Computed values

Compound	Space group	System	Method	Remark	Result	experiment
hcp Y	P63/mmc	+0.5% biaxial strain in the (0001) plane	MEAM (force field)	-	energy relative to the unstrained cell 0.436 meV/atom; mean in-plane stress, positive in tension 0.420 GPa	-
fluorite-type AuAl2	-	+2% biaxial strain in (001), no Poisson relaxation	SevenNet-l3i5 (machine-learned potential)	-	energy relative to the unstrained cell 9.455 meV/atom; mean in-plane stress, positive in tension 3.884 GPa	-
B2 RuTi	Pm-3m	-	r2SCAN	-	density of states within about 0.4 eV of the Fermi level 0.247 states/eV per atom	-
α-CuGaO2	-	biaxial ε∥ = -1.2%, (0001) plane	PBEsol	-	strain normal to the (0001) plane 0.517 %	-
Tl	Im-3m	-	PET-OMAD-S (machine-learned potential)	-	shear modulus (Hill average) 5.66 GPa; Young's modulus (Hill average) 16.08 GPa; elastic constant C11 35.66 GPa; elastic constant C12 33.12 GPa; elastic constant C44 13.38 GPa; Poisson's ratio (Hill average) 0.421	C11 = 43 GPa (at 523 K, by inelastic neutron scattering), C12 = 39 GPa (at 523 K, by inelastic neutron scattering), C44 = 12 GPa (at 523 K, by inelastic neutron scattering); Tl (P63/mmc): shear modulus = 2.71 GPa, Young's modulus = 8.2 GPa; Tl (α-Tl, hcp, P63/mmc): Poisson's ratio = 0.45
AgCuSn2	#156	-	revPBE+D3(BJ)	doubtful	mean Fermi velocity 9.078 10⁵ m/s	-
SrGaSiH	#156	biaxial ε∥ = -2%, (0001) plane	PBEsol	-	volume 17.6 Å³/atom	unstrained SrGaSiH (P3m1): volume = 19.00 Å³/atom (diffraction)
wurtzite GaN	#186	biaxial ε∥ = -1.5%, (0001) plane	LDA	-	energy relative to the unstrained cell 7.138 meV/atom; mean in-plane stress, positive in tension -7.019 GPa	-
zinc-blende HgS	-	-	PBEsol	-	shear modulus (Hill average) 15.88 GPa; Young's modulus (Hill average) 43.79 GPa; elastic constant C11 71.15 GPa; elastic constant C12 54.71 GPa; elastic constant C44 24.63 GPa; Poisson's ratio (Hill average) 0.379	C11 = 81.3 GPa (cubic), C12 = 62.2 GPa (β, 300 K), C44 = 26.4 GPa (cubic)
K2HCl	#123	-	LDA	-	shear modulus (Hill average) 11.77 GPa; Young's modulus (Hill average) 29.84 GPa; highest zone-centre vibration of the computed cell 491.3 cm⁻¹; energy of mixing from KCl and KH in the Fm-3m structure 36.09 meV/atom; Poisson's ratio (Hill average) 0.268; longitudinal speed of sound in a polycrystal 4.491 km/s	-
Cu2AgSn	#187	-	vdW-DF-cx	-	formation energy 0.18 eV/atom	-
B11 ZrAg	P4/nmm	+3.6% uniaxial strain along [110]	MEAM (force field)	-	energy relative to the unstrained cell 10.18 meV/atom; uniaxial stress, positive in tension 4.495 GPa	-
zinc-blende BeS	F-43m	at 3 GPa	HSE06	-	computed band gap 3.98 eV	BeS (F-43m) at ambient pressure: band gap = 5.5 eV
BeZnS2	#156	+3% biaxial strain in (0001), no Poisson relaxation	GW (G0W0@PBE)	-	computed band gap 4.46 eV	-
cubic SrF2	-	+1.5% biaxial strain in (110), no Poisson relaxation	vdW-DF-cx	-	energy relative to the unstrained cell 4.001 meV/atom; mean in-plane stress, positive in tension 2.597 GPa	-
ordered KMgSb0.5P0.5	#74	-	PBEsol	-	density 2.741 g/cm³; mean distance to the nearest neighbour 2.953 Å; lattice constant a 6.493 Å; lattice constant b 6.574 Å; lattice constant c 15.87 Å; mean distance from Sb to its 4 nearest neighbours 2.906 Å	-